compound & space group & functional & remark & ω$_{max}$(Γ) [cm-1] & lab value \\
\hline
NaN$_4$H$_{12}$B & Cc, monoclinic & DFT (r2SCAN) & without LO-TO splitting & 3499 & - \\
chalcopyrite BeGeAs$_2$ & - & DFT (r2SCAN) & without LO-TO splitting & 542 & - \\
Mg$_2$CaSbAs & P3m1, trigonal & r²SCAN+rVV10 & without LO-TO splitting & 271 & - \\
Bi$_3$TeO$_7$ & C222$_1$, orthorhombic & DFT (r2SCAN) & has imaginary modes; without LO-TO splitting & 598 & - \\
MgNa$_2$Si$_5$O$_{12}$ clinopyroxene & - & DFT (r2SCAN) & without LO-TO splitting & 1162 & - \\
half-Heusler SnPtMn & - & DFT (r2SCAN) & without LO-TO splitting & 177 & - \\
cubic perovskite strontium manganese trioxide & - & r²SCAN+U & without LO-TO splitting & 500 & highest zone-centre phonon = 508 cm⁻¹ (polycrystal, 95.8% dense, 80 K, Raman) \\
Ga$_4$FeMgO$_8$ & Cm, monoclinic & r²SCAN+U & without LO-TO splitting & 704 & - \\
GaInZnSeS$_3$ & P1, triclinic & DFT (r2SCAN) & without LO-TO splitting & 345 & - \\
TiAg$_3$S$_4$ & P$\bar{4}$3m, cubic & r²SCAN+rVV10 & has imaginary modes; without LO-TO splitting & 409 & - \\
DyRh4B4 & P42/nmc & DFT (r2SCAN) & without LO-TO splitting & 758 & - \\
ZrLa$_2$N$_2$Te$_2$ & I4/mmm, tetragonal & DFT (r2SCAN) & has imaginary modes; without LO-TO splitting & 476 & - \\
Zn$_3$Ti$_3$O & Fd$\bar{3}$m, cubic & DFT (r2SCAN) & without LO-TO splitting & 497 & - \\
NiMnO$_3$H & Cmc2$_1$, orthorhombic & r²SCAN+U & without LO-TO splitting & 2969 & - \\
ZnMgO$_2$ & P3m1, trigonal & DFT (r2SCAN) & without LO-TO splitting & 652 & - \\
kiddcreekite (WSnCu$_6$S$_8$) & - & DFT (r2SCAN) & without LO-TO splitting & 439 & - \\